YPb2 (Cmcm) by PBEsol → atomic volume 27.5 Å³ per atom [expt.: volume = 27.77 Å³/atom (diffraction)]
ordered Hf0.5Ti0.5ZrO (P1), at 1.5 GPa by HSE03 → theoretical E_g 0.00 eV
ordered Hf0.5Ti0.5MoN (Pm) by HSE06 → electronic density of states near the Fermi level (within about 0.2 eV) 0.310 states/eV per atom
ordered GdNi4Sn0.5Ge0.5 (Immm) by PBEsol → enthalpy of formation -0.46 eV per atom
MnFe3Pt (I4mm) by vdW-DF-C09 (remark: doubtful: it includes the strain energy of another functional's geometry) → enthalpy of formation 0.01 eV per atom
Sc4Pd3 (R-3m) by PBEsol (remark: without LO-TO splitting) → maximum zone-center phonon frequency (no LO-TO splitting) 243 cm⁻¹
CI3F3Si (C2/m) by LDA → theoretical E_g 2.85 eV
GeTiS2Te2 (P-3m1) by r²SCAN (remark: doubtful: it includes the strain energy of another functional's geometry) → enthalpy of formation -0.50 eV per atom
Hf11Mo (Immm) by r²SCAN+SOC → theoretical E_g 0.00 eV
PtTaSe4 (C2/m) by rev-vdW-DF2 → atomic volume 22.5 Å³ per atom
Bi2YS4Cl (C2/m), at 1.5 GPa by PET-OMat-S (machine-learned potential) → atomic volume 24.1 Å³ per atom
CdHgZn3Se5 (Imm2) by mBJ → hole conductivity effective mass (directional harmonic mean) 0.393 m₀
RbCoCrF6 (P312) by HSE06 → largest local spin magnetic moment μ_spin 2.636 μB
Sc2PtPdGa2 (P-6m2) by PBEsol → electronic density of states near the Fermi level (within about 0.2 eV) 0.437 states/eV per atom, VRH shear modulus G 52.10 GPa, polycrystalline Young's modulus (Hill) 137.5 GPa, elastic stiffness coefficient c11 260.8 GPa, elastic stiffness coefficient c12 134.1 GPa, elastic stiffness coefficient c13 72.14 GPa
Cr6NiPt (Pm-3) by PBEsol → electronic density of states near the Fermi level (within about 0.2 eV) 1.496 states/eV per atom
TaTiVHfS8 (P2/m) by rev-vdW-DF2 → atomic volume 19.4 Å³ per atom
WTaCo8Al2 (P3m1) by r²SCAN → theoretical E_g 0.00 eV
HfZr3Mo2Si4 (Amm2), +1% biaxial strain in the (001) plane by HSE12 → atomic volume 17.0 Å³ per atom
Ta2Fe3Co (R-3m), spins up-up-down by PBEsol (remark: doubtful) → net spin moment 0.04 μB per atom
C2H6Se6 (P21/c) by r²SCAN+D3(BJ) → theoretical minimum direct energy gap 0.620 eV
Ta2PdNi3Al2 (P3m1) by WC (remark: doubtful: the average over energy may be far from the value at the Fermi level itself, and can even change the other way) → electronic density of states near the Fermi level (within about 0.2 eV) 0.544 states/eV per atom
ordered Cd0.25Hg0.5Zn0.25Te (I-4), +0.8% biaxial strain in the (001) plane by CAM-B3LYP → theoretical minimum direct energy gap 2.896 eV
CdZnSnO4 (Pmma), -1% uniaxial strain along [001] by r²SCAN → elastic strain energy 0.519 meV atom⁻¹, longitudinal stress in uniaxial tension (+) or compression (−) -1.219 GPa
MnCoCdSi (P4mm) by revTPSS → electronic density of states near the Fermi level (within about 0.2 eV) 0.380 states/eV per atom, average v_F 4.346 10⁵ m/s, spin polarization near E_F -2.40 %, largest local spin magnetic moment μ_spin 2.514 μB